Calculated properties

According to r²SCAN, BaTiO3 (Pm-3m, #221) has a ΔH_f of -3.44 eV atom⁻¹. When BaTiO3 (P4mm) is measured, the formation enthalpy is -1660 kJ/mol (298 K, Barin's thermochemical tables).

At the PBE level, ordered Na0.5Li0.5Ta0.5Nb0.5O3 (R3, #146) shows a ΔH_f of -2.66 eV atom⁻¹.